ZnMoN2 in P6_3/mmc, biaxial ε∥ = -1.5%, (10-10) plane
functional: DFT-HSE06
calculated minimum direct energy gap: 2.455 eV
strain energy: 8.101 meV atom⁻¹
average of the two in-plane principal stresses (tension taken as positive): -9.139 GPa

MgCd3SeSTe2 in Pm
functional: HSEsol
calculated minimum direct energy gap: 1.484 eV

InAl2N3 in P-3m1, under an applied pressure of 6 GPa
functional: RS-DDH
calculated minimum direct energy gap: 4.457 eV

wurtzite magnesium telluride, under +1.5% shear between [11-20] and [1-100]
functional: DFT (LDA)
calculated minimum direct energy gap: 2.096 eV
observed: unstrained MgTe (β, wurtzite, P63mc): band gap 3.49 eV (direct)

MoSTe in Cm, uniaxial strain ε = -1.5% along [010]
functional: HSE06+D3(BJ)
calculated minimum direct energy gap: 1.649 eV
strain energy: 2.785 meV atom⁻¹
applied uniaxial stress (σ > 0 for tension): -3.038 GPa

AlSiTe in R-3m
functional: DD-PBE0
calculated minimum direct energy gap: 1.889 eV

InGa3PSb2As in Pmm2, uniaxial strain ε = -1% along [001]
functional: DFT-HSE06
calculated minimum direct energy gap: 0.512 eV
strain energy: 0.578 meV atom⁻¹
applied uniaxial stress (σ > 0 for tension): -0.691 GPa

MgCd2Se3 in Cc
functional: DD-r2SCANH
calculated minimum direct energy gap: 2.746 eV

ordered Cd0.25Zn0.75O in P-4m2
functional: r2SCANh
calculated minimum direct energy gap: 1.495 eV
observed: Cd0.25Zn0.75O (alloy, P63mc): band gap 2.46 eV (film, near-band-edge luminescence)

LiSn2Br5 in P-1, fixed LiSn2Cl5 cell
functional: DFT-HSE06
calculated minimum direct energy gap: 3.080 eV

ScHBrI in P6_3mc, fixed YHBrI cell
functional: r2SCAN+rVV10
calculated minimum direct energy gap: 2.531 eV

BaLaNO in R3m, biaxial ε∥ = +0.5%, (10-10) plane
functional: DFT-r2SCAN
calculated minimum direct energy gap: 1.280 eV